{"compound": "wurtzite gallium mononitride", "system": "sheared by +1.8% between the [0001] and [11-20] axes", "method": "GGA-PBE", "calculated band gap [eV]": 1.68, "experimental value": "unstrained GaN (P63mc): band gap 3.34 eV"}